## YSc2InN4 (I4/mmm), (100) surface, 4.6 Å film
HSEsol results
theoretical band gap Eg: 2.1 eV

## α-cristobalite SiO₂
PBE+D3 results
theoretical band gap Eg: 5.7 eV
experimental value: SiO2 (phase not stated): band gap 9.0 eV (300 K)

## beta-AlGaO₃(1 0 0) surface (C2/m), 5.9 Å film
PBE results
theoretical band gap Eg: 2.9 eV
experimental value: AlGaO3 (alloy, R-3c): band gap 6.45 eV (film, XPS energy-loss onset)

## Al2 As2 Ga1 Sb1(112̄0) surface (P3m1), 6.2 Å film
HSE06 results
theoretical band gap Eg: 0.7 eV

## Si2 Sn1(0 1 0) surface (Imm2), 6.2 Å film, hydrogen-capped
HSE06@PBE results
theoretical band gap Eg: 1.7 eV

## Cd2ZnSTe2 (Cm)
PBE0@PBE results
theoretical band gap Eg: 2.1 eV

## Bi1 Ge1 S4 Sb1 (R3m), sheet, 1 layer
rev-vdW-DF2 results
theoretical band gap Eg: 0.8 eV

## Al2 In1 P3 (P3m1)
HSE06@PBE results
theoretical band gap Eg: 2.0 eV

## Dy1 Nb1 O4 (P2/c)
HSE03 results
theoretical band gap Eg: 4.7 eV
experimental value: Dy1 Nb1 O4 (monoclinic fergusonite, C2/c): band gap 4.9 eV (powder, 300 K, diffuse reflectance)

## Pd1 Te2 (Pa3̄)
PBEsol0 results
theoretical band gap Eg: 0.0 eV
experimental value: Pd1 Te2 (P-3m1): band gap 0 eV (a metal, no gap)

## Li2 N2 O3 S3 (C2)
LDA results
theoretical band gap Eg: 0.3 eV

## Cu5 Pt1(1 0 0) surface (C2/m), 10.5 Å film
AM05 results
theoretical band gap Eg: 0.0 eV

## Mn2 O8 S1 Se1 (Amm2)
LDA+U results
theoretical band gap Eg: 2.0 eV

## hexagonal GaTe (P6₃/mmc)
PBE+D3+SOC results
theoretical band gap Eg: 0.0 eV
experimental value: GaTe (P63/mmc): smallest direct gap 1.45 eV (film, optical transmission)

## As1 Se3 Tl3 (R3m)
GW (G0W0 from PBE) results
theoretical band gap Eg: 1.4 eV
experimental value: band gap 1.3 eV

## O1 S5 W2 (I4/mmm)
PBEsol results
theoretical band gap Eg: 0.0 eV

## Gd1 N1(0 0 1) surface (Fm3̄m), 4.9 Å film
PBEsol results
theoretical band gap Eg: 0.0 eV
experimental value: Gd1 N1 (Fm-3m): band gap 0.95 eV (film, 95 nm, optical absorption)

## 1T-TiSe₂
optB88-vdW results
theoretical band gap Eg: 0.0 eV
experimental value: band gap 0.08 eV (1T, normal state (1x1x1), 300 K, ARPES)

## Na3PS4 (I-43m)
LDA results
theoretical band gap Eg: 2.0 eV
experimental value: Na3PS4 (P-421c): band gap 4.05 eV (powder, UV-vis diffuse reflectance)

## NiAs-type NiBi(101̄0) surface, 7.1 Å film
PBEsol results
theoretical band gap Eg: 0.0 eV
experimental value: bulk NiBi (B8_1, P63/mmc): band gap 0 eV (a metal, no gap)

## HfSSe (P-3m1), sheet, 4 layers
PBE results
theoretical band gap Eg: 0.7 eV

## Hf1 S4 Sn1 (P2₁)
HSE06@PBE results
theoretical band gap Eg: 1.5 eV

## B1 Sc3 Sn1 (Pm3̄m)
PBEsol results
theoretical band gap Eg: 0.0 eV

## S1 Zn1, (110) film, about 10 Å thick, with O for the outermost S
PBEsol results
theoretical band gap Eg: 1.2 eV

## Al1 Sc2(112̄0) surface (P6₃/mmc), 4.9 Å film
LDA (VWN) results
theoretical band gap Eg: 0.0 eV

## Al1 In4 P4 Sb1(1 0 0) surface (I4̄), 18.7 Å film
PBEsol results
theoretical band gap Eg: 1.0 eV

## Dy1 Mg1 (Pm3̄m)
LDA (VWN) results
theoretical band gap Eg: 0.0 eV

## Ba1 Cd1 F1 P1 (P4/nmm)
PBEsol results
theoretical band gap Eg: 1.0 eV

## HfSnGe2O8 (P2/m)
PBEsol results
theoretical band gap Eg: 1.4 eV

## ordered GaP₀.₄As₀.₆ (Cm)
HSE06@PBE results
theoretical band gap Eg: 1.8 eV
experimental value: GaP0.4As0.6 (alloy, F-43m): band gap 1.91 eV (300 K)

## Ni3Sn4 (C2/m), (001) surface, 5.1 Å film
LDA results
theoretical band gap Eg: 0.0 eV
experimental value: bulk Ni3Sn4 (C2/m): band gap 0 eV (metallic, no gap)

## WMo3S2Te6 (Pm)
GW (G0W0 from PBE) results
theoretical band gap Eg: 0.9 eV